Computed values

When zb-AlN:Mg,Ta with Mg on 16.7% and Ta on 8.33% of cation sites (no applied stress, one SQS realization with cell contents Al36Mg8Ta4N48) is calculated with PBEsol (remark: not checked against measurements), the cell length a is 4.469 Å.
When wurtzite AlN with In on 12.5% of the cation sites and Y on 12.5% of the cation sites (stress-free, one quasi-random Al36In6Y6N48 cell) is calculated with PBEsol (remark: not checked against measurements), the cell length a is 3.248 Å and the lattice constant c is 5.151 Å.
We ran LDA on SrTiO3 perovskite (0% biaxial strain in the (110) film plane, Cm symmetry, axes of the pseudocubic cell with a ≤ b) (remark: not checked against measurements; its symmetry isn't settled) and found that its a-axis length is 3.841 Å, its b-axis length is 3.870 Å, its lattice parameter c is 3.854 Å, its V_cell/Z is 57.28 Å³, its ⟨B–X–B⟩ angle (B = octahedral cation, X = bridging anion) is 171.7 degrees and its largest absolute difference between a cell angle and 90° is 0.1 degrees.
We ran r²SCAN+rVV10 on vacancy-compensated Lu-doped Pca2₁ HfO2, Lu on 6.25% of cation sites and vacancies on 1.56% of O sites ((001) thin film under 0% biaxial strain, one quasirandom Hf30Lu2O63 supercell) (remark: not checked against measurements) and found that its cell length a is 5.238 Å, its b-axis lattice constant is 5.029 Å and its lattice constant c is 5.067 Å.
When rock salt AlN with Zn on 25% of the cation sites and Ti on 25% of the cation sites (stress-free, one quasi-random Al24Zn12Ti12N48 cell) is calculated with PBEsol (remark: not checked against measurements), the cell length a is 4.165 Å.
We ran r²SCAN+rVV10 on layered hexagonal (held flat) GaN with Mg on 16.7% of the cation sites and Nb on 8.33% of the cation sites (stress-free, one quasi-random Ga36Mg8Nb4N48 cell) (remark: not checked against measurements) and found that its cell length a is 3.381 Å and its lattice constant c is 4.560 Å.
We ran RPBE on rock-salt LuS (space group Fm-3m) and found that its cell length a is 5.4362 Å. Experiment gives LuS (Fm-3m) a = 5.348 Å (diffraction).
When rutile-type TiO2 with 1 Al on the Ti sublattice and 1 F on the O sublattice per 8-formula-unit cell (lowest-energy configuration found, (001) film under -2% biaxial strain, space group Cm, ideal rutile axes with a ≤ b) is calculated with LDA (remark: not checked against measurements), the a-axis length is 4.446 Å, the b-axis length is 4.446 Å, the lattice parameter c is 2.957 Å, the V_cell/Z is 29.22 Å³ and the largest absolute difference between a cell angle and 90° is 0.8 degrees.
We ran PBEsol on B1-phase GaN with Si occupying 18.8% of the cation sites and 6.25% of the cation sites vacant for charge compensation (no applied stress, one SQS realization with cell contents Ga36Si9N48) (remark: not checked against measurements) and found that its cell length a is 4.174 Å.
When SrCu2Si2 (space group I4/mmm) is calculated with r²SCAN, the cell length a is 4.175 Å and the lattice parameter c is 9.892 Å. As measured, it has a = 4.2, c = 10 Å (ThCr2Si2 type).
We ran r²SCAN+rVV10 on h-BN-like AlN with 8.33% B substitution on the cation sublattice, layers constrained to be planar (Al44B4N48 SQS supercell, one configuration, coherent with wurtzite (0001) at +2% biaxial strain) (remark: not checked against measurements) and found that its cell length a is 3.122 Å and its lattice constant c is 4.431 Å.
When h-BN-like Al0.75Sc0.25N with 16.7% Y substitution on the cation sublattice, layers constrained to be planar (Al28Sc12Y8N48 SQS supercell, one configuration, coherent with wurtzite (0001) at 0% biaxial strain) is calculated with r²SCAN+rVV10 (remark: not checked against measurements), the cell length a is 3.352 Å and the lattice constant c is 4.654 Å.
When Fm3̄m Ga0.75Sc0.25N with oxygen on 6.25% of its anion sites and charge-compensating vacancies on 2.08% of its cation sites (no applied stress, one SQS realization with cell contents Ga35Sc12N45O3) is calculated with LDA (remark: not checked against measurements), the cell length a is 4.253 Å.
When perovskite KTaO3 ((001) film at +1% biaxial strain, space group Amm2, pseudocubic axes a ≤ b) is calculated with LDA (remark: not checked against measurements), the a-axis length is 3.997 Å, the b-axis length is 3.997 Å, the lattice parameter c is 3.943 Å, the V_cell/Z is 62.99 Å³ and the ⟨B–X–B⟩ angle (B = octahedral cation, X = bridging anion) is 177.6 degrees.
We ran LDA on CaZrO3 perovskite (pseudomorphic (111) layer, equibiaxial strain +2%, crystal symmetry P21/c, pseudocubic axis convention a ≤ b ≤ c) (remark: not checked against measurements) and found that its a-axis length is 3.967 Å, its b-axis length is 3.967 Å, its lattice parameter c is 4.001 Å, its V_cell/Z is 62.88 Å³, its ⟨B–X–B⟩ angle (B = octahedral cation, X = bridging anion) is 144.5 degrees and its largest absolute difference between a cell angle and 90° is 2.0 degrees.
We ran LDA on zinc blende Al0.75Sc0.25N doped with 8.33% Gd on the cation sites (no applied stress, one SQS realization with cell contents Al32Sc12Gd4N48) (remark: not checked against measurements) and found that its cell length a is 4.529 Å.